Simulation summary

formula	space group	system	theory	remark	result	experiment
Al4CuPtSc2	#38	-	TM	-	theoretical E_gap 0.0 eV	-
Rh4TiMg3	#166	-	PBEsol	-	theoretical E_gap 0.0 eV	-
BaKP	#216	-	PBEsol+D3(BJ)	-	softest optical mode frequency at q = 0 (negative if unstable) 122.7 1/cm	-
Ga2AgLiS4	#121	-	r²SCAN	-	electron band mass 0.26 m_0	-
InHfTaC	#187	-	PBEsol	-	DOS within ~0.2 eV of EF 0.302 states/eV per atom; arithmetic mean of the Voigt and Reuss shear moduli 104.4 GPa; Young's modulus E in the Hill approximation 259.4 GPa; c11 311.6 GPa; c12 100.2 GPa; c13 103.2 GPa	-
Zn3MgCsAs3	#25	-	optB88-vdW	-	ΔEf -0.4 eV per atom	-
scheelite-type yttrium vanadate	-	-	r²SCAN+D3(BJ)	-	static dielectric constant ε0 15	YVO4 (I41/amd): static permittivity = 9.9 (polycrystal, microwave dielectric measurement)
SnCuIn2	#6	-	MS-B86bl	-	DOS within ~0.2 eV of EF 0.347 states/eV per atom; mean Fermi velocity ⟨vF⟩ 9.259 10⁵ m/s	-
BaPbO3	R-3	-	HSE06	-	average volume per atom 17 Å^3/atom	BaPbO3 (C2/m): volume = 15.47 Å³/atom (diffraction)
MgRb2CsBr5	#71	+1.5% (100) biaxial strain	PET-MAD-S 1.6+D3(BJ) (machine-learned potential)	-	average volume per atom 37 Å^3/atom	-
NbVN2	#25	-	r²SCAN	-	DOS within ~0.2 eV of EF 0.106 states/eV per atom	-
PdNbGeSi	#31	-	PET-OMat-S (machine-learned potential)	-	bulk modulus B0 138 GPa	-
dibarium stannate	#55	-	SevenNet-l3i5 (machine-learned potential)	-	average volume per atom 18 Å^3/atom	Ba2SnO4 (I4/mmm): volume = 16.17 Å³/atom (diffraction)
Ti2VW	Fm-3m	-	r²SCAN+D3(BJ)	-	DOS within ~0.2 eV of EF 1.083 states/eV per atom; mean Fermi velocity ⟨vF⟩ 3.595 10⁵ m/s; spin polarisation near the Fermi level 1.01 %; largest local magnetic moment (spin contribution) 2.116 μB	-
La6As3P	Cm	+0.5% uniaxial strain along [100]	BEEF-vdW	-	DOS within ~0.2 eV of EF 0.878 states/eV per atom; energy difference ΔE with respect to the unstrained lattice 0.111 meV/atom; σ_uniaxial (tensile > 0) 0.226 GPa	-
CuCoWTi	#47	-1% strain applied along the [001] axis	optB88-vdW	-	average volume per atom 13 Å^3/atom	-
AlZnAsSe	#160	-	r²SCAN+D3(BJ)-ATM	-	average volume per atom 23 Å^3/atom	-
α-lead(IV) oxide	#60	-	PET-MAD-S 1.6 (machine-learned potential)	-	softest optical mode frequency at q = 0 (negative if unstable) 84.15 1/cm	-
CuPt2Ir	#47	-	LDA	without LO-TO splitting	highest-frequency Γ mode without LO–TO splitting 220 1/cm	-
In2LiPd	#225	-	r²SCAN	-	DOS within ~0.2 eV of EF 0.250 states/eV per atom; mean Fermi velocity ⟨vF⟩ 11.13 10⁵ m/s; intraband plasma frequency ωp (isotropic average) 7.012 eV; ρ × λ (directional average) 12.21 10⁻¹⁶ Ω m²	-
Al3MoY2	#166	in the Sc2MoAl3 lattice	HSEsol+SOC	-	DOS within ~0.2 eV of EF 0.501 states/eV per atom	-
Ba2Zn2SiPb	#187	-	LAK	doubtful: it includes the strain energy of another functional's geometry	ΔEf -0.4 eV per atom	-
SnMo2TiS8	#10	-	HSE06+D3(BJ)	-	DOS within ~0.4 eV of EF 0.186 states/eV per atom; spin polarisation near the Fermi level 76.58 %; largest local magnetic moment (spin contribution) 1.504 μB	-
Pt2MnHf	#139	-	LDA	-	DOS within ~0.2 eV of EF 0.712 states/eV per atom; mean Fermi velocity ⟨vF⟩ 4.024 10⁵ m/s; spin polarisation near the Fermi level -51.05 %; largest local magnetic moment (spin contribution) 3.291 μB	-
AgAlS2	P3m1	+0.75% biaxial strain in the (11-20) plane	PBEsol	-	theoretical E_gap 1.7 eV	unstrained AgAlS2 (chalcopyrite, I-42d): band gap = 3.13 eV
ordered Cu2HgSi0.5Ge0.5S4	#6	-	PBEsol	-	theoretical E_gap 0.3 eV	-
NiAgYGe2	#119	-	PBEsol	-	ΔEf -0.5 eV per atom	-
ZnCuIr2	#99	-	r²SCAN	-	softest optical mode frequency at q = 0 (negative if unstable) 109.7 1/cm	-
NiCdGa	Amm2	-	r²SCAN+rVV10	-	average volume per atom 17 Å^3/atom	-
PtV2Si2	#71	-	RPA@r²SCAN	-	ΔEf -0.5 eV per atom	-
Zn2Au3	#12	-	HSE06	-	average volume per atom 16 Å^3/atom	-
GaNiMo	#107	in the TaNiGa lattice	r²SCAN	without LO-TO splitting	highest-frequency Γ mode without LO–TO splitting 220 1/cm	-